Calculated properties

## Sc2HfAu (P4/mmm), on the lattice of Sc2HfCu
HSE06 results
remark: without LO-TO splitting
top optical phonon: 233 cm-1

## Be2GeTiP4 (I-4, No. 82)
PBEsol results
remark: without LO-TO splitting
top optical phonon: 553 cm-1

## intermetallic Y$_3$Zn$_2$Ga (P4/mmm)
GAM results
remark: without LO-TO splitting
top optical phonon: 178 cm-1

## gallium niobium oxide (GaNbO$_4$) (F$\bar{4}$3m)
PBEsol results
remark: without LO-TO splitting
top optical phonon: 1016 cm-1

## gallium antimonide (GaSb) (P4$_2$/mnm)
PBEsol results
remark: without LO-TO splitting
top optical phonon: 231 cm-1
measured: GaSb (F-43m): highest zone-centre phonon 226 cm⁻¹ (by Raman scattering, on a bulk sample)

## intermetallic AgCuZn$_2$ (P6$_3$/mmc)
PBEsol results
remark: without LO-TO splitting
top optical phonon: 207 cm-1

## sodium actinium bismuth selenide (Na$_2$AcBiSe$_4$) (P2/m)
PBEsol results
remark: without LO-TO splitting
top optical phonon: 166 cm-1

## zirconium manganese oxide (Zr$_3$MnO) (Pm$\bar{3}$m)
r2SCAN results
remark: without LO-TO splitting
top optical phonon: 513 cm-1